Task: estimate the DFT (PBEsol) result for cubic Cu2AuSb [#216].
Answer: volume 16.3 Å³ per atom

Q: What does DFT-LDA give for PbMgO2 [P4mm]?
A: The volume is 16.7 Å³ per atom.

Q: What does revTPSS give for rhombohedral ScIn2GaO6 [#146]?
A: The volume is 11.9 Å³ per atom.

Task: estimate the DFT-LDA result for monoclinic InGa2AsSb2 [#8] (ε_[100] = +2.4%, uniaxial).
Answer: volume 28.1 Å³ per atom

Q: What does DFT (PBE) give for trigonal Re2Cr [#164] ((10-10)-plane biaxial strain: +2.4%)?
A: The volume is 14.5 Å³ per atom.

Task: estimate the rVV10 result for trigonal NbSnTe4 [#156] ((0001)-plane biaxial strain: -0.75%).
Answer: volume 30.9 Å³ per atom

Task: estimate the GFN1-xTB (tight binding) result for In4SbAs3 [P-43m].
Answer: volume 29.7 Å³ per atom

Task: estimate the r2SCAN+D3(BJ) result for monoclinic W3NbS4Te4 [#6] ((010)-plane biaxial strain: +1.2%).
Answer: volume 22.9 Å³ per atom

Q: What does DFT (PBEsol) give for tetragonal Ca2Pb3Si3 [#115]?
A: The volume is 23.1 Å³ per atom.

Task: estimate the DFT (PBEsol) result for β-tridymite silicon(IV) oxide ((0001)-plane biaxial strain: -1.2%).
Answer: volume 16.9 Å³ per atom
Measurements on unstrained SiO2 (P63/mmc) find a volume of 15.23 Å³/atom (diffraction).

Q: What does MACE-MPA-0+D3(BJ) (machine-learned potential) give for trigonal ordered In0.5Ga0.5P0.5Sb0.5 [#156]?
A: The volume is 27.2 Å³ per atom.

Q: What does rSCAN give for simple cubic elemental bismuth?
A: The volume is 34.5 Å³ per atom.
Experimentally, Bi (R-3m) has a volume of 35.39 Å³/atom (diffraction).

Task: estimate the MACE-MPA-0 (machine-learned potential) result for monoclinic Au10SnBi [#5] (ε_[100] = +0.8%, uniaxial).
Answer: volume 19.5 Å³ per atom

Task: estimate the PET-MAD-S 1.6+D3(BJ) (machine-learned potential) result for tetragonal ordered Ga0.6Al0.4Sb [#119].
Answer: volume 28.7 Å³ per atom

Q: What does DFT (PBEsol) give for cubic cesium cadmium trichloride [#221]?
A: The volume is 28.3 Å³ per atom.
As measured, CsCdCl3 (Pm-3m) has a volume of 28.12 Å³/atom (diffraction).

Q: What does r2SCAN meta-GGA give for CsLiWO4 [I-4]?
A: The volume is 20.7 Å³ per atom.